DFT results

With r2SCAN, we obtain for Al4Ge [R-3m] (remark: doubtful) a conduction-band effective mass of 0.23 m_e.

Calculations on Zr2NbN3 [P-3m1] (+3.6% biaxial strain in the (11-20) plane, other dimensions held) with PBE yield a N(E) within ~0.2 eV of E_F of 0.411 states/eV per atom, a strain energy of 53.02 meV atom⁻¹ and an average in-plane normal stress (+ tensile, − compressive) of 18.93 GPa.

With r2SCAN+D3(BJ), we obtain for hexagonal cadmium telluride a computed electronic band gap of 1.3 eV. In experiments on CdTe (P63mc), the band gap is 1.47 eV (film, UV-Vis absorption).

Calculations on Hf5NbC6 [C2/m] with PBE yield a N(E) within ~0.4 eV of E_F of 0.188 states/eV per atom.